[PBEsol] tetragonal perovskite barium titanate: theoretical E_gap = 1.85 eV [expt.: band gap = 3.3 eV (perovskite, approximate)]
[LDA] ScSb3Se4Te2 (R3m, #160), +1% uniaxial strain along [0001] (remark: doubtful: the gap is so narrow that the bands may be inverted): reciprocal of the direction-averaged inverse hole effective mass = 0.113 m_e
[PBEsol+D3(BJ)] cubic perovskite BiAlO3 (Pm-3m): theoretical minimum direct band gap = 1.877 eV
[GLLB-SC] WMoSe3Te (P3m1, #156), -1.5% uniaxial strain along [1-100]: theoretical E_gap = 1.04 eV
[PET-OMat-S (machine-learned potential)] Li5AsCl2 (R-3m, #166), at 6 GPa: V/N = 15.7 Å^3/atom
[PBE] cobalt chloride (CoCl2), sheet: lattice parameter a = 3.550 angstrom, average nearest-neighbor distance = 2.442 angstrom, thickness between the outermost atoms = 2.655 angstrom, shortest bond length from Cl to its first coordination sphere = 2.442 angstrom, longest Cl–neighbour distance in the first coordination sphere = 2.442 angstrom
[PBEsol] PdNi (P-6m2, #187), +1.5% biaxial strain in the (10-10) plane: V/N = 13.0 Å^3/atom
[SevenNet-l3i5 (machine-learned potential)] PdTiMoSe6, sheet, -2.4% biaxial strain in its plane: strain energy = 7.365 meV/atom, average in-plane stress (tensile positive) = -1.498 N/m
[LDA] S2SiO6 (P2_1/c, #14): mean distance between the sulfur site and the 3 closest atoms = 1.549 angstrom
[WC] B82 Ni2In: E_f = 0.03 eV atom⁻¹
[PBE] W2Co2CS (Pmn2_1, #31), +1% uniaxial strain along [010]: V/N = 11.5 Å^3/atom
[r2SCAN] CsCl-type TiAu: V/N = 17.3 Å^3/atom [expt.: volume = 17.23 Å³/atom (diffraction)]